r2SCAN meta-GGA run on Fe4Pt9Au3 [#123] finished: energy of formation = -0.22 eV/atom
r2SCAN meta-GGA run on Cs2CoMn2S4 [#21] finished: energy of formation = -1.15 eV/atom
HSE06 hybrid DFT run on LaLuO3 (lanthanum lutetium oxide) [#63] finished: energy of formation = -3.52 eV/atom
GGA-PBEsol run on Tl2PbBr4 [I-42d] finished: energy of formation = -0.82 eV/atom
r2SCAN+D4 run on PNH3Cl3 [P-1] finished: energy of formation = -0.60 eV/atom
r2SCAN meta-GGA run on ordered Zr1.5Ti1.5BS2 [#156] finished: energy of formation = -1.45 eV/atom
HSE06 hybrid DFT run on LiCuO [#139] finished: energy of formation = -1.26 eV/atom; vs lab value: formation enthalpy = -391.1 kJ/mol, or -1.351 eV/atom (powder, 298 K, HCl solution calorimetry at room temperature)
r2SCAN meta-GGA run on K2HgSnTe4 [#121] finished: energy of formation = -0.70 eV/atom
GGA-PBE run on LiGaSi2O6 clinopyroxene [#15] finished: energy of formation = -2.45 eV/atom
r2SCAN meta-GGA run on CoGa2 [#123] finished: energy of formation = -0.16 eV/atom
GGA-PBE run on CsLi2Cl3 [I4/mmm] finished: energy of formation = -1.90 eV/atom
r2SCAN meta-GGA run on Mg2NiH4 (magnesium nickel hydride) [#121] finished: energy of formation = -0.26 eV/atom
GGA-PBEsol run on YPtSi [#62] finished: energy of formation = -1.26 eV/atom
r2SCANh run on LuAgMo2O8 [#82] finished: energy of formation = -2.29 eV/atom
r2SCAN+rVV10 run on CaPb2Br2F4 [#99] finished: energy of formation = -2.49 eV/atom
rev-vdW-DF2 run on TlAs4O6F [#1] finished: energy of formation = -1.30 eV/atom
r2SCAN meta-GGA run on Li5Nd2Zn3Sb6 [R3m] finished: energy of formation = -0.71 eV/atom
HSE06 hybrid DFT run on NaLi2NbO4 [#152] finished: energy of formation = -2.40 eV/atom
GGA-PBE run on Cs7GdO4S [#146] finished: energy of formation = -1.43 eV/atom
r2SCAN meta-GGA run on OsGa3 [#136] finished: energy of formation = -0.29 eV/atom; vs lab value: formation enthalpy = -110 kJ/mol (298 K, direct synthesis calorimetry)
HSE06 hybrid DFT run on BaAl2B2O7 [#31] finished: energy of formation = -2.93 eV/atom
r2SCAN meta-GGA run on LuAu2Zn [#166] finished: energy of formation = -0.65 eV/atom
r2SCAN meta-GGA run on Na2LiCoO4 [#2] finished: energy of formation = -1.47 eV/atom
r2SCAN+rVV10 run on CdIn4I6 [#128] finished: energy of formation = -0.57 eV/atom